First-principles data

ordered Hf₀.₇₅Zr₀.₂₅O₂ in P4̄m2 by DFT (LDA) (remark: doubtful) -> hole mass (harmonic mean over directions) 1.190 m_e
WSTe in P6̄m2 by rev-vdW-DF2 -> formation energy -0.43 eV/atom
ordered FeS₀.₅Se₀.₅ in P2₁/m, -2% [100] uniaxial strain by DFT-PBE -> lattice constant a 5.921 Å, lattice constant b 3.297 Å, lattice constant c 6.648 Å, density 6.051 g/cm³, mean distance to the nearest neighbour 2.333 Å, shortest distance from Fe to its first shell of neighbours 2.263 Å
Hf₂ZrSnO₈ (hafnium zirconium tin oxide) in Pmm2 by DFT-PBEsol -> lowest optical phonon at the zone centre (negative if imaginary) -59.02 cm⁻¹
SrFCl in P6₃/mmc by DFT-HSE06 -> theoretical band gap 7.12 eV
A15 Nb₃Pt, biaxial ε∥ = -1.5%, (111) plane by DFT-PBEsol -> density of states within about 0.2 eV of the Fermi level 1.174 states/eV per atom, energy relative to the unstrained cell 6.877 meV/atom, mean in-plane stress, positive in tension -4.400 GPa
NaCrS₂ (sodium chromium sulfide) in P3̄m1 by HSEsol -> largest spin moment on one atom 3.090 μB; vs experimental value: NaCrS2 (O3-type layered, rhombohedral, R-3m): ordered moment 3 μB (for Cr, quoted experimental value)
CdSnAs2 in P-4m2 by DFT-PBEsol -> volume 28.0 Å³/atom
MgCd2ZnSe4 in Amm2 by DFT-PBEsol -> hole mass (harmonic mean over directions) 0.233 m_e, shear modulus (Hill average) 17.48 GPa, Young's modulus (Hill average) 47.30 GPa, Poisson's ratio (Hill average) 0.353, longitudinal speed of sound in a polycrystal 3.922 km/s
IrPtO₄ (iridium platinum oxide) in Cmmm by PW91 -> density of states within about 0.2 eV of the Fermi level 0.664 states/eV per atom
ordered Sn₀.₅Ge₀.₅ in I4̄m2, -1% [110] uniaxial strain by DFT-r2SCAN -> volume 22.9 Å³/atom
WSeTe, isolated sheet by DFT-PBEsol -> theoretical smallest direct gap 1.435 eV
ordered TiSi₀.₅Ge₀.₅ in P2₁/m, biaxial ε∥ = +1%, (001) plane by DFT-PBEsol -> volume 15.2 Å³/atom
ordered Sn₀.₅Ge₀.₅Se₂ in P3̄m1, +1.2% [0001] uniaxial strain by rev-vdW-DF2 -> theoretical band gap 0.00 eV
ordered In₀.₅Ga₀.₂₅Al₀.₂₅O in P312 by optB88-vdW (remark: doubtful: it includes the strain energy of another functional's geometry) -> formation energy -2.03 eV/atom
HfWV2O8 in Pmmm by DFT-PBE -> net magnetic moment 0.28 μB/atom